First-principles data

## 1:2 ordered perovskite barium magnesium tantalate
DFT-HSE06 results
computed largest gap near E<sub>F</sub>: 4.885 eV
computed highest occupied to lowest unoccupied eigenvalue gap: 4.885 eV

## Zn<sub>5</sub>Hg<sub>3</sub>S<sub>3</sub>Se<sub>5</sub> [P3m1], neutral vacant selenium site (site 5 of 5), supercell size: 48 atoms
TM results
computed largest gap near E<sub>F</sub>: 0.461 eV
computed highest occupied to lowest unoccupied eigenvalue gap: 0.461 eV

## CdMn<sub>2</sub>Br<sub>6</sub> (cadmium manganese bromide), neutral vacant bromine site in a sheet, supercell size: 36 atoms
DFT-HSE06 results
computed largest gap near E<sub>F</sub>: 3.617 eV
total spin moment m<sub>s</sub> of the cell: 39 μB
maximum local spin moment: 4.626 μB

## MgCd<sub>2</sub>S<sub>3</sub> (magnesium cadmium sulfide) [Cm], neutral vacant sulfur site (site 1 of 6), supercell size: 36 atoms
DD-RSH-CAM results
computed largest gap near E<sub>F</sub>: 3.231 eV
computed highest occupied to lowest unoccupied eigenvalue gap: 3.231 eV

## Cd<sub>3</sub>MgSTe<sub>3</sub> [P3m1], phosphorus replacing sulfur, substituted fraction x = 1/4
DFT (LDA) results
computed largest gap near E<sub>F</sub>: 0.735 eV
computed highest occupied to lowest unoccupied eigenvalue gap: 0.000 eV

## AgAuS (silver gold sulfide) [P2<sub>1</sub>/m], neutral vacant sulfur site, supercell size: 36 atoms
rev-vdW-DF2 results
computed largest gap near E<sub>F</sub>: 0.745 eV
computed highest occupied to lowest unoccupied eigenvalue gap: 0.745 eV

## Zn3PBrI2 [Pm], Ga substituting for Zn (site 3 of 3), 1 in 12
RS-DDH results
computed largest gap near E<sub>F</sub>: 1.491 eV
computed highest occupied to lowest unoccupied eigenvalue gap: 0.986 eV
total spin moment m<sub>s</sub> of the cell: 1 μB
maximum local spin moment: 0.285 μB

## stannite copper zinc silicon sulfide
r2SCAN+D3(BJ)-ATM results
computed largest gap near E<sub>F</sub>: 1.652 eV
computed highest occupied to lowest unoccupied eigenvalue gap: 1.652 eV
measured: Cu2ZnSiS4 (wurtz-stannite, Pmn21): band gap 2.97 eV (300 K, indirect)

## Hf<sub>3</sub>SnO<sub>8</sub> (hafnium tin oxide) [C2/m], neutral vacant oxygen site (site 2 of 3), supercell size: 36 atoms
DFT-HSE06 results
computed largest gap near E<sub>F</sub>: 3.214 eV
computed highest occupied to lowest unoccupied eigenvalue gap: 3.214 eV

## rock-salt gallium nitride [Fm-3m], beryllium replacing gallium, substituted fraction x = 1/27
DFT-PBEsol results
computed largest gap near E<sub>F</sub>: 0.775 eV
computed highest occupied to lowest unoccupied eigenvalue gap: 0.000 eV
measured: undoped GaN (hexagonal, P63mc): band gap 3.36 eV (300 K)

## In<sub>5</sub>Al<sub>2</sub>As<sub>7</sub> (indium aluminum arsenide) [I-4m2]
DFT-HSE06 results
computed largest gap near E<sub>F</sub>: 0.931 eV
computed highest occupied to lowest unoccupied eigenvalue gap: 0.931 eV

## Al<sub>2</sub>InBN<sub>4</sub> [P-42m]
PBE0 results
computed largest gap near E<sub>F</sub>: 4.011 eV
computed highest occupied to lowest unoccupied eigenvalue gap: 4.011 eV

## Sr<sub>4</sub>GeS<sub>5</sub> [I4], lanthanum replacing strontium, substituted fraction x = 1/16
SOGGA11 results
remark: doubtful: the cells may differ in a second way, such as a distortion that only some of them made, so their differences needn't come from the stated change
computed largest gap near E<sub>F</sub>: 2.037 eV
computed highest occupied to lowest unoccupied eigenvalue gap: 0.000 eV

## orthorhombic zinc germanium nitride [Pna2<sub>1</sub>], beryllium replacing zinc, substituted fraction x = 1/8
DFT-HSE06 results
computed largest gap near E<sub>F</sub>: 3.401 eV
computed highest occupied to lowest unoccupied eigenvalue gap: 3.401 eV
measured: undoped ZnGeN2 (Pna21): band gap 3.2 eV (powder, diffuse reflectance at room temperature)

## Cu2HgSiS4 [Pmn21], Hf substituting for Hg, 1 in 4
DFT-PBEsol results
computed largest gap near E<sub>F</sub>: 0.360 eV
computed highest occupied to lowest unoccupied eigenvalue gap: 0.360 eV

## MgIn2Po4 [I-4]
HSE12 results
computed largest gap near E<sub>F</sub>: 1.227 eV
computed highest occupied to lowest unoccupied eigenvalue gap: 1.227 eV

## GaPSe<sub>4</sub> [P-42c], chlorine replacing selenium, substituted fraction x = 1/32
HSE06+D3 results
computed largest gap near E<sub>F</sub>: 1.166 eV
computed highest occupied to lowest unoccupied eigenvalue gap: 1.166 eV
total spin moment m<sub>s</sub> of the cell: 1 μB
maximum local spin moment: 0.210 μB

## Na2ScAgF6 [R3]
DFT-HSE06 results
computed largest gap near E<sub>F</sub>: 5.234 eV
computed highest occupied to lowest unoccupied eigenvalue gap: 5.234 eV

## CdI<sub>3</sub> (cadmium iodide) [C2]
DFT-HSE06 results
computed largest gap near E<sub>F</sub>: 2.782 eV
computed highest occupied to lowest unoccupied eigenvalue gap: 2.782 eV

## BaYAgTe<sub>3</sub> (barium yttrium silver telluride) [Cmcm], bismuth replacing tellurium (3-fold site), substituted fraction x = 1/18
r2SCAN+D3(BJ)+SOC results
computed largest gap near E<sub>F</sub>: 0.592 eV
computed highest occupied to lowest unoccupied eigenvalue gap: 0.000 eV

## Li<sub>4</sub>ZnN<sub>2</sub> (lithium zinc nitride) [R-3m]
DFT-r2SCAN results
computed largest gap near E<sub>F</sub>: 1.464 eV
computed highest occupied to lowest unoccupied eigenvalue gap: 1.464 eV

## Ga<sub>3</sub>AlSb<sub>4</sub> (gallium aluminum antimonide) [C222<sub>1</sub>], germanium replacing antimony (next to 4 Ga), substituted fraction x = 1/16
DFT-HSE06 results
computed largest gap near E<sub>F</sub>: 0.964 eV
computed highest occupied to lowest unoccupied eigenvalue gap: 0.000 eV

## Ga<sub>8</sub>PAs<sub>4</sub>Sb<sub>3</sub> [Cm]
DFT-HSE06 results
computed largest gap near E<sub>F</sub>: 0.726 eV
computed highest occupied to lowest unoccupied eigenvalue gap: 0.726 eV

## NiBi2F8, Pb substituting for Bi in a sheet, 1 in 6
HISS results
remark: not the ground state
computed largest gap near E<sub>F</sub>: 3.232 eV
computed highest occupied to lowest unoccupied eigenvalue gap: 1.891 eV
total spin moment m<sub>s</sub> of the cell: 7 μB
maximum local spin moment: 1.815 μB